DFT results

MnAlO3 (space group P-1) was studied in PBEsol+DMFT at 600 K, paramagnetic, where its largest instantaneous local magnetic moment along one axis from DMFT equals 3.98 μ_B, its maximum persistent local magnetic moment along one axis in the paramagnetic state (DMFT) equals 3.9 μ_B and its Eg (DMFT, paramagnetic) equals 2.4 eV.

2H-BaMnO3 (space group P63/mmc) was studied in PBEsol+DMFT at 600 K, paramagnetic, where its largest instantaneous local magnetic moment along one axis from DMFT equals 3.10 μ_B, its maximum persistent local magnetic moment along one axis in the paramagnetic state (DMFT) equals 2.9 μ_B and its Eg (DMFT, paramagnetic) equals 1.6 eV.

MnTiO3 (space group Pnma) was studied in PBEsol+DMFT at 600 K, paramagnetic, where its largest instantaneous local magnetic moment along one axis from DMFT equals 4.86 μ_B and its maximum persistent local magnetic moment along one axis in the paramagnetic state (DMFT) equals 4.8 μ_B.

Rb2FeI4 (space group P21) was studied in PBEsol+DMFT at 600 K, paramagnetic, where its largest instantaneous local magnetic moment along one axis from DMFT equals 3.88 μ_B, its maximum persistent local magnetic moment along one axis in the paramagnetic state (DMFT) equals 3.9 μ_B and its Eg (DMFT, paramagnetic) equals 2.5 eV.

CuMnVO4 (space group Cmcm) was studied in PBEsol+DMFT at 600 K, paramagnetic, where its largest instantaneous local magnetic moment along one axis from DMFT equals 4.82 μ_B, its maximum persistent local magnetic moment along one axis in the paramagnetic state (DMFT) equals 4.8 μ_B and its Eg (DMFT, paramagnetic) equals 1.1 eV.

Within PBEsol+DMFT at 600 K, paramagnetic, CrTiO3 (space group C2) is found to have a largest instantaneous local magnetic moment along one axis from DMFT of 3.02 μ_B and a maximum persistent local magnetic moment along one axis in the paramagnetic state (DMFT) of 2.9 μ_B.

rhombohedral La2CoMnO6 was studied in PBEsol+DMFT at 600 K, paramagnetic, where its largest instantaneous local magnetic moment along one axis from DMFT equals 3.16 μ_B, its maximum persistent local magnetic moment along one axis in the paramagnetic state (DMFT) equals 3.0 μ_B and its Eg (DMFT, paramagnetic) equals 2.5 eV.

Within PBEsol+DMFT at 600 K, paramagnetic, Rb2Mn3O4 (space group C2/c) is found to have a largest instantaneous local magnetic moment along one axis from DMFT of 4.80 μ_B, a maximum persistent local magnetic moment along one axis in the paramagnetic state (DMFT) of 4.8 μ_B and an Eg (DMFT, paramagnetic) of 2.5 eV.

Within PBEsol+DMFT at 600 K, paramagnetic, KMnCl3 (space group Pm-3m) is found to have a largest instantaneous local magnetic moment along one axis from DMFT of 4.85 μ_B, a maximum persistent local magnetic moment along one axis in the paramagnetic state (DMFT) of 4.8 μ_B and an Eg (DMFT, paramagnetic) of 4.2 eV.

When TmCrO3 (Pnma) is measured, the band gap is 3.29 eV (powder, UV-Vis diffuse reflectance). Within PBEsol+DMFT at 600 K, paramagnetic, perovskite TmCrO3 (remark: 4f moments left out; 4f levels left out) is found to have a largest instantaneous local magnetic moment along one axis from DMFT of 3.04 μ_B, a maximum persistent local magnetic moment along one axis in the paramagnetic state (DMFT) of 2.9 μ_B and an Eg (DMFT, paramagnetic) of 2.5 eV.

ZnCr2O4 (space group Fd-3m) was studied in PBEsol+DMFT at 600 K, paramagnetic, where its largest instantaneous local magnetic moment along one axis from DMFT equals 3.05 μ_B, its maximum persistent local magnetic moment along one axis in the paramagnetic state (DMFT) equals 2.9 μ_B and its Eg (DMFT, paramagnetic) equals 3.0 eV.

Within PBEsol+DMFT at 600 K, paramagnetic, Li4Mn3CrO8 (space group C2/m) is found to have a largest instantaneous local magnetic moment along one axis from DMFT of 3.96 μ_B, a maximum persistent local magnetic moment along one axis in the paramagnetic state (DMFT) of 3.9 μ_B and an Eg (DMFT, paramagnetic) of 2.1 eV.

Within PBEsol+DMFT at 600 K, paramagnetic, InCr(BO3)2 (space group R-3) is found to have a largest instantaneous local magnetic moment along one axis from DMFT of 3.10 μ_B, a maximum persistent local magnetic moment along one axis in the paramagnetic state (DMFT) of 3.0 μ_B and an Eg (DMFT, paramagnetic) of 3.2 eV.

Within PBEsol+DMFT at 600 K, paramagnetic, Rb3Mn2Br7 (space group I4/mmm) is found to have a largest instantaneous local magnetic moment along one axis from DMFT of 4.87 μ_B, a maximum persistent local magnetic moment along one axis in the paramagnetic state (DMFT) of 4.9 μ_B and an Eg (DMFT, paramagnetic) of 3.5 eV.

Ca2MnO3 (space group Pmmn) was studied in PBEsol+DMFT at 600 K, paramagnetic, where its largest instantaneous local magnetic moment along one axis from DMFT equals 4.87 μ_B, its maximum persistent local magnetic moment along one axis in the paramagnetic state (DMFT) equals 4.9 μ_B and its Eg (DMFT, paramagnetic) equals 4.5 eV.

Within PBEsol+DMFT at 600 K, paramagnetic, Na6VI8 (space group Fm-3m) is found to have a largest instantaneous local magnetic moment along one axis from DMFT of 3.11 μ_B and a maximum persistent local magnetic moment along one axis in the paramagnetic state (DMFT) of 3.0 μ_B.

CsSmMnSe3 (space group Cmcm) was studied in PBEsol+DMFT at 600 K, paramagnetic (remark: 4f moments left out; 4f levels left out), where its largest instantaneous local magnetic moment along one axis from DMFT equals 4.74 μ_B, its maximum persistent local magnetic moment along one axis in the paramagnetic state (DMFT) equals 4.7 μ_B and its Eg (DMFT, paramagnetic) equals 2.4 eV.

NaCr3O8 (space group C2/m) was studied in PBEsol+DMFT at 600 K, paramagnetic, where its largest instantaneous local magnetic moment along one axis from DMFT equals 3.00 μ_B, its maximum persistent local magnetic moment along one axis in the paramagnetic state (DMFT) equals 2.8 μ_B and its Eg (DMFT, paramagnetic) equals 1.6 eV.

Within PBEsol+DMFT at 600 K, paramagnetic, Co2(OH)3Br (space group R-3m) is found to have a largest instantaneous local magnetic moment along one axis from DMFT of 2.90 μ_B, a maximum persistent local magnetic moment along one axis in the paramagnetic state (DMFT) of 2.9 μ_B and an Eg (DMFT, paramagnetic) of 4.2 eV.

Within PBEsol+DMFT at 600 K, paramagnetic, Li3Ni4SbO8 (space group C2/m) is found to have a largest instantaneous local magnetic moment along one axis from DMFT of 1.92 μ_B, a maximum persistent local magnetic moment along one axis in the paramagnetic state (DMFT) of 1.9 μ_B and an Eg (DMFT, paramagnetic) of 3.0 eV.

Sr2CoMoO6 (space group Fm-3m) was studied in PBEsol+DMFT at 600 K, paramagnetic, where its largest instantaneous local magnetic moment along one axis from DMFT equals 2.87 μ_B, its maximum persistent local magnetic moment along one axis in the paramagnetic state (DMFT) equals 2.8 μ_B and its Eg (DMFT, paramagnetic) equals 1.3 eV.

Ni3Mo2O8(TeO3) (space group C2/m) was studied in PBEsol+DMFT at 600 K, paramagnetic, where its largest instantaneous local magnetic moment along one axis from DMFT equals 1.90 μ_B, its maximum persistent local magnetic moment along one axis in the paramagnetic state (DMFT) equals 1.9 μ_B and its Eg (DMFT, paramagnetic) equals 2.7 eV.

KFeMo2O8 (space group P-3m1) was studied in PBEsol+DMFT at 600 K, paramagnetic, where its largest instantaneous local magnetic moment along one axis from DMFT equals 4.69 μ_B, its maximum persistent local magnetic moment along one axis in the paramagnetic state (DMFT) equals 4.7 μ_B and its Eg (DMFT, paramagnetic) equals 3.2 eV.

MnSiO3 (space group C2/c) was studied in PBEsol+DMFT at 600 K, paramagnetic, where its largest instantaneous local magnetic moment along one axis from DMFT equals 4.88 μ_B, its maximum persistent local magnetic moment along one axis in the paramagnetic state (DMFT) equals 4.9 μ_B and its Eg (DMFT, paramagnetic) equals 4.5 eV.

orthorhombic La2CoO4 (space group Cmce) was studied in PBEsol+DMFT at 600 K, paramagnetic, where its largest instantaneous local magnetic moment along one axis from DMFT equals 2.86 μ_B, its maximum persistent local magnetic moment along one axis in the paramagnetic state (DMFT) equals 2.8 μ_B and its Eg (DMFT, paramagnetic) equals 1.7 eV.

KNiAsO4 (space group R-3) was studied in PBEsol+DMFT at 600 K, paramagnetic, where its largest instantaneous local magnetic moment along one axis from DMFT equals 1.91 μ_B, its maximum persistent local magnetic moment along one axis in the paramagnetic state (DMFT) equals 1.9 μ_B and its Eg (DMFT, paramagnetic) equals 4.5 eV.

LiFeO2 (space group Pna21) was studied in PBEsol+DMFT at 600 K, paramagnetic, where its largest instantaneous local magnetic moment along one axis from DMFT equals 4.70 μ_B, its maximum persistent local magnetic moment along one axis in the paramagnetic state (DMFT) equals 4.7 μ_B and its Eg (DMFT, paramagnetic) equals 4.5 eV.

Within PBEsol+DMFT at 600 K, paramagnetic, CoGa2S4 (space group I-4) is found to have a largest instantaneous local magnetic moment along one axis from DMFT of 2.83 μ_B, a maximum persistent local magnetic moment along one axis in the paramagnetic state (DMFT) of 2.8 μ_B and an Eg (DMFT, paramagnetic) of 2.6 eV.

Ca2AlCrO5 (space group Ima2) was studied in PBEsol+DMFT at 600 K, paramagnetic, where its largest instantaneous local magnetic moment along one axis from DMFT equals 3.03 μ_B, its maximum persistent local magnetic moment along one axis in the paramagnetic state (DMFT) equals 2.9 μ_B and its Eg (DMFT, paramagnetic) equals 2.4 eV.

Cs2PbCrCl6 (space group P4/mnc) was studied in PBEsol+DMFT at 600 K, paramagnetic, where its largest instantaneous local magnetic moment along one axis from DMFT equals 3.98 μ_B and its maximum persistent local magnetic moment along one axis in the paramagnetic state (DMFT) equals 3.9 μ_B.

Within PBEsol+DMFT at 600 K, paramagnetic, MnCr2O8 (space group P-3) is found to have a largest instantaneous local magnetic moment along one axis from DMFT of 3.07 μ_B, a maximum persistent local magnetic moment along one axis in the paramagnetic state (DMFT) of 2.8 μ_B and an Eg (DMFT, paramagnetic) of 1.8 eV.

In the lab, Sr2NiTeO6 (C2/m) shows a band gap of 3.71 eV (powder, 298 K, diffuse reflectance). Within PBEsol+DMFT at 600 K, paramagnetic, double perovskite Sr2NiTeO6 (space group C2/m) is found to have a largest instantaneous local magnetic moment along one axis from DMFT of 1.90 μ_B, a maximum persistent local magnetic moment along one axis in the paramagnetic state (DMFT) of 1.9 μ_B and an Eg (DMFT, paramagnetic) of 3.1 eV.